Calculated properties

orthorhombic FeLiO<sub>6</sub>Zr<sub>2</sub> in No. 38 | PET-OMat-S (machine-learned potential) (remark: not the ground state) | lowest optical phonon at the zone centre (negative if imaginary): -205.0 cm⁻¹
trigonal Mo<sub>2</sub>S<sub>3</sub>Te in No. 156, -1% uniaxial strain along [11-20] | rVV10 | volume: 20.2 Å³/atom
rhombohedral InO<sub>8</sub>Sc<sub>3</sub>Zn<sub>2</sub> in No. 166 | DFT (r2SCAN) (remark: doubtful) | hole mass (harmonic mean over directions): 1.637 m_e
triclinic K<sub>2</sub>Li<sub>8</sub>NbO<sub>10</sub>Ta in No. 1 | DFT (LDA) | longest distance from Ta to its first shell of neighbours: 2.282 Å
rhombohedral GaO<sub>3</sub>Sc in No. 155 | DFT (PBE) | bulk modulus: 184 GPa
monoclinic Mg<sub>4</sub>S<sub>2</sub>SeTe in No. 8 | revPBE | volume: 27.8 Å³/atom
hexagonal C<sub>2</sub>NbTa in No. 187, +2% uniaxial strain along [11-20] | DFT (PBEsol) | density of states within about 0.2 eV of the Fermi level: 0.433 states/eV per atom | mean Fermi velocity: 6.099 10⁵ m/s | uniaxial stress, positive in tension: 0.796 GPa
hexagonal AuCs<sub>6</sub>CuO<sub>2</sub> in No. 187, -0.5% biaxial strain in the (0001) plane | DFT (PBEsol) | energy relative to the unstrained cell: 0.271 meV/atom
cubic Co<sub>2</sub>NiTe<sub>4</sub> in No. 227 | DFT (PBEsol) | density of states within about 0.4 eV of the Fermi level: 0.414 states/eV per atom
InGa4Bi5 in R3m | DFT (PBE) | volume: 34.9 Å³/atom
SrCdHf2O6 in Fm-3m | SevenNet-l3i5 (machine-learned potential) | shear modulus (Hill average): 82.12 GPa | Young's modulus (Hill average): 211.6 GPa | elastic constant C11: 333.8 GPa | elastic constant C12: 82.81 GPa | elastic constant C44: 61.42 GPa | Poisson's ratio (Hill average): 0.288
tetragonal AsCs<sub>2</sub>I<sub>6</sub>Li in No. 123 | DFT (PBE) | theoretical band gap: 0.00 eV
ReO3-type tungsten trioxide, -0.5% biaxial strain in the (001) plane | rSCAN | theoretical band gap: 0.93 eV [experimental value: WO3 (P21/c): band gap 2.7 eV (n-type)]
monoclinic Li2ZrO3 in C2/c, +3% biaxial strain in the (001) plane, other dimensions held | DFT (PBE) | theoretical band gap: 3.87 eV [experimental value: unstrained Li2ZrO3 (C2/c): smallest direct gap 5.5 eV (powder, UV-vis diffuse reflectance)]
MoO3 in Pm-3m, on the lattice of OsO3 | DFT (r2SCAN) | Poisson's ratio (Hill average): 0.300 | longitudinal speed of sound in a polycrystal: 10.00 km/s | transverse speed of sound in a polycrystal: 5.341 km/s | elastic Debye temperature: 756.1 K [experimental value: unstrained MoO3 (Pnma): Debye temperature 340 K (calorimetric, specific heat)]
rhombohedral N<sub>4</sub>Si<sub>2</sub>Ti in No. 160 | GFN1-xTB (tight binding) (remark: doubtful) | electron effective mass: 4.54 m_e
hexagonal F<sub>6</sub>HgMn<sub>3</sub>O in No. 186 | PBE+U | volume: 12.9 Å³/atom
Na2MgGeO4 in C2/m, +1.5% biaxial strain in the (001) plane | DFT (PBEsol) | longest distance from Ge to its first shell of neighbours: 2.014 Å | strain normal to the (001) plane: -0.618 %
monoclinic Sb<sub>2</sub>W in No. 12, on the lattice of NbSb2 | DFT (r2SCAN) | density of states within about 0.4 eV of the Fermi level: 0.473 states/eV per atom
orthorhombic CaO<sub>9</sub>Pb<sub>2</sub>Zr<sub>3</sub> in No. 38, -2% uniaxial strain along [010] | MACE-MPA-0 (machine-learned potential) | volume: 15.0 Å³/atom
orthorhombic GeO<sub>4</sub>Sn in No. 65, +1.5% biaxial strain in the (010) plane | rigid-ion Morse (force field) | lowest optical phonon at the zone centre (negative if imaginary): 151.7 cm⁻¹
trigonal titanium dioxide in No. 152, +2.4% biaxial strain in the (0001) plane | DFT (PBEsol) | theoretical smallest direct gap: 3.400 eV [experimental value: unstrained TiO2 (anatase, I41/amd): smallest direct gap 3.5 eV]
rhombohedral B<sub>6</sub>N<sub>5</sub>P in No. 155, at 1 GPa | optB88-vdW | hole mass (harmonic mean over directions): 0.470 m_e
monoclinic GePt<sub>3</sub>Si<sub>3</sub>Zr in No. 6, +1% biaxial strain in the (001) plane | DFT (PBEsol) | lattice constant a: 5.714 Å | lattice constant b: 3.865 Å | lattice constant c: 5.862 Å | density: 10.89 g/cm³ | mean distance to the nearest neighbour: 2.491 Å | shortest distance from Zr to its first shell of neighbours: 2.651 Å